Crystal & Space group & System & experiment & Functional & Calculated band gap [eV] \\
\hline
Ag2CdSnTe3S & Cm & - & - & DFT-HSE06 & 0.66 \\
Mg$_{2}$InF & P6$_{3}$/mmc, hexagonal & spin polarization neglected & - & DFT-r2SCAN & 0.00 \\
Ca$_{3}$GeO & Pnma, orthorhombic & start: r²SCAN & Ca3GeO (Imma): optical gap 0.8 eV (from a Tauc plot for a direct gap, at room temperature, by diffuse reflectance, on a pressed powder) & GW (G0W0@r2SCAN) & 0.97 \\
SrMn4O8 & P21/c & - & - & DFT-HSE06 & 2.52 \\